beta-BaZn2As2 in I4/mmm was studied in PBEsol, where its formation energy from the elements equals -0.66 eV/atom.
Within PET-OMat-S (machine-learned potential), Mo2VTiS8 in P-1 (remark: doubtful: it includes the strain energy of another functional's geometry) is found to have a formation energy from the elements of -0.82 eV/atom.
Within PBE+D3, Zn3HgMgS5 in R3m (remark: doubtful: it includes the strain energy of another functional's geometry) is found to have a formation energy from the elements of -0.82 eV/atom.
Within PET-MAD-S 1.6 (machine-learned potential), Ta2MoC3 in C2/m is found to have a formation energy from the elements of -0.48 eV/atom.
Within r²SCAN, KYS2 in R-3m is found to have a formation energy from the elements of -2.20 eV/atom.
Within PBEsol, AlFe3Co2Ni2 in I4mm is found to have a formation energy from the elements of -0.14 eV/atom.
Ba2SrCa3Hg4 in Pm was studied in PBEsol, where its formation energy from the elements equals -0.46 eV/atom.
Within r²SCAN, Ge3SnSi2N8 in Pm (remark: doubtful: it includes the strain energy of another functional's geometry) is found to have a formation energy from the elements of -0.39 eV/atom.
TaN in P-62m was studied in PBE (remark: doubtful: it includes the strain energy of another functional's geometry), where its formation energy from the elements equals -1.17 eV/atom. In experiments on TaN (phase not stated), the formation enthalpy is -252.4 kJ/mol (298 K).
Within BLYP, Ti2ZrN3 in P-3m1 (remark: doubtful: it includes the strain energy of another functional's geometry) is found to have a formation energy from the elements of -1.86 eV/atom.
TiZr2N3 in Immm was studied in LDA (remark: doubtful: it includes the strain energy of another functional's geometry), where its formation energy from the elements equals -2.35 eV/atom.
AgCuIn4 in I422 was studied in SevenNet-0 (machine-learned potential), where its formation energy from the elements equals -0.01 eV/atom.
A freestanding sheet of HfTe2 (hafnium(IV) telluride) in P-3m1 (layer number N = 1) was studied in MACE-MPA-0 (machine-learned potential) (remark: doubtful: it includes the strain energy of another functional's geometry), where its formation energy from the elements equals -0.84 eV/atom.
Within SevenNet-l3i5 (machine-learned potential), Al5Ni2Co2Ir in R3m is found to have a formation energy from the elements of -0.72 eV/atom.
Within MACE-MPA-0 (machine-learned potential), InAl3PAs3 in Pm is found to have a formation energy from the elements of -0.43 eV/atom.
A freestanding sheet of Cd3MgSn4O8 was studied in WC (remark: doubtful: it includes the strain energy of another functional's geometry), where its formation energy from the elements equals -1.13 eV/atom.
ZnCdLaDy in F-43m was studied in SevenNet-l3i5 (machine-learned potential), where its formation energy from the elements equals -0.30 eV/atom.
NiCo2Si6 in I4/mmm was studied in PBEsol, where its formation energy from the elements equals -0.55 eV/atom.
Within PET-OMat-S (machine-learned potential), Au2SiP2 in Cmcm is found to have a formation energy from the elements of 0.12 eV/atom.
antiperovskite PbSr3O in Pm-3m was studied in WC, where its formation energy from the elements equals -1.67 eV/atom.
Zr2SrBaO6 in R3m was studied in PBEsol, where its formation energy from the elements equals -3.37 eV/atom.
Within LDA, AlGaO3 in Cm is found to have a formation energy from the elements of -2.72 eV/atom.
Within LDA, SiGeO4 in P21 is found to have a formation energy from the elements of -2.34 eV/atom.
NiZrSi2 in Pmn21 was studied in PBE, where its formation energy from the elements equals -0.64 eV/atom.
Within LDA, HfWO4 in Cmmm (remark: doubtful: it includes the strain energy of another functional's geometry) is found to have a formation energy from the elements of -2.91 eV/atom.
Within r²SCAN, Zr2SnGeO8 in I-42m (remark: doubtful: it includes the strain energy of another functional's geometry) is found to have a formation energy from the elements of -2.74 eV/atom.
Within MACE-MPA-0 (machine-learned potential), CoNiSi4 in C2/m is found to have a formation energy from the elements of -0.45 eV/atom.
Within MACE-MPA-0 (machine-learned potential), ZnHfO3 in R32 is found to have a formation energy from the elements of -2.76 eV/atom.
Within LDA, NbWS4 in Cm (remark: doubtful: it includes the strain energy of another functional's geometry) is found to have a formation energy from the elements of -1.13 eV/atom.
Within PBE+D3(BJ), 2H-TaS2 in P63/mmc is found to have a formation energy from the elements of -1.19 eV/atom. In the lab, it shows a formation enthalpy of -354 kJ/mol (powder, Kubaschewski's thermochemical tables).
H4Pb2CuO4Cl2 in P4mm was studied in SevenNet-0 (machine-learned potential), where its formation energy from the elements equals -1.07 eV/atom.
Pb3SnSeTe3 in P4/mmm was studied in r²SCAN (remark: doubtful: it includes the strain energy of another functional's geometry), where its formation energy from the elements equals -0.47 eV/atom.